Formula; Symmetry; System; Functional; Remark; Cell volume per atom [Å3/atom]; measured
SiSn; Fmmm; -2.4% biaxial strain in the (010) plane; PBEsol; -; 27; -
V4ZrCN4; R3m; at p = 7.5 GPa; SevenNet-l3i5 (machine-learned potential); -; 9; -
ordered Sn0.25Ge0.5625Si0.1875; P3m1; -; PBEsol; -; 25; -
Cu2Ti3TeP6O24; R3; +1.5% biaxial strain parallel to (0001); PET-MAD-S 1.6+D3(BJ) (machine-learned potential); -; 13; -
ordered InTe0.5Se0.25S0.25; P3m1; -1% biaxial strain parallel to (0001); CHGNet 0.3.0+D3(BJ) (machine-learned potential); doubtful: it relaxed to a cell whose proportions differ from the given one's by over 8%; 31; -
GeAs2STe3; Imm2; -; PBE; -; 28; -
cubic SrTiO3; Pm-3m; uniaxially strained by +1% along [110]; PBEsol; -; 12; unstrained SrTiO3 (Pm-3m): volume 11.85 Å³/atom (diffraction)
ordered WTiSe0.5S0.5Te3; Pm; -; rev-vdW-DF2; -; 25; -
Sr2ScS3F; I4mm; -; PBE; -; 25; -
Ca4HfN4; P-1; +2% biaxial strain parallel to (100); PET-OMat-S (machine-learned potential); -; 17; -
CrB-type ThIr; -; -; r²SCAN+SOC; -; 23; -
Li2NbBiO6; R3; -; CHGNet 0.3.0 (machine-learned potential); -; 13; -
In2BSb3; Imm2; uniaxially strained by -1.2% along [001]; PET-MAD-S 1.6 (machine-learned potential); -; 28; -
FePd3Cu3Al; P-4m2; +0.8% biaxial strain parallel to (001); PBEsol; -; 13; -
MgHgSeTe; R3m; -; PBE+D3(BJ); -; 30; -
Rb2KFe3O6; P-1; -; PBE+U; -; 18; -